DFT results

(101)-oriented BaRh2Ge2 surface in I4/mmm, #139, 11.8 Å thick by GGA-PBEsol → work function Φ 4.20 eV
CoPdNi in P3m1, #156 by AM05 → DOS within ~0.4 eV of E_F 1.219 states/eV per atom, spin polarization near E_F -60.65 %, maximum site-projected spin moment 1.805 Bohr magnetons
Y3In3ZrTe8 in R-3m, #166 by PET-MAD-S 1.6 (machine-learned potential) → elastic stiffness constant C44 22.79 GPa, Poisson's ratio (Voigt–Reuss–Hill average) 0.212
V5GaB2 in I4/mcm, #140, neutral vacancy on the vanadium sublattice (v_V) (14-fold site), 32-site supercell, all Δμ = 0 relative to the elemental phases by HSE (remark: doubtful: it includes the strain energy of another functional's geometry) → formation enthalpy 3.41 eV
YRhGe in Pnma by HSE → DOS within ~0.4 eV of E_F 0.357 states/eV per atom
Ge4Si11C in Cm, #8, neutral vacancy on the Si sublattice (V_Si) (site 4 of 11), 32-site supercell, all Δμ = 0 relative to the elemental phases by GGA-PBEsol → formation enthalpy 2.50 eV
Fe3Ge in Pm-3m by DFT-LDA → DOS within ~0.4 eV of E_F 0.934 states/eV per atom, spin polarization near E_F -52.39 %, maximum site-projected spin moment 2.230 Bohr magnetons; vs experiment: ordered moment 2.2 μB (for Fe, magnetization and Mossbauer spectroscopy)
Nb2WRuO8 in Cmmm, #65 by GGA-PBEsol → DOS within ~0.4 eV of E_F 0.311 states/eV per atom, G_H 107.8 GPa, Young's modulus E in the Hill approximation 284.7 GPa, Poisson's ratio (Voigt–Reuss–Hill average) 0.320, longitudinal sound speed in the polycrystalline material 7.415 km/s, S-wave velocity of the polycrystalline material 3.816 km/s